Simulation summary

According to r2SCAN, Zr63Ga in Im-3m (no spin) has a formation energy of 0.09 eV/atom. According to HSE06, Ba$_{6}$Mo$_{3}$TeO$_{18}$ in No. 146 has a formation energy of -2.43 eV/atom. At the r2SCAN level, Zr$_{3}$O$_{3}$N$_{2}$ in No. 63 shows a formation energy of -2.91 eV/atom. At the PBEsol level, RhO2 in P42/mnm shows a formation energy of -0.90 eV/atom. Measurements on RhO2 (P42/mnm) find a formation enthalpy of -0.8462 eV/atom (powder, 298.15 K, solid-state EMF cell).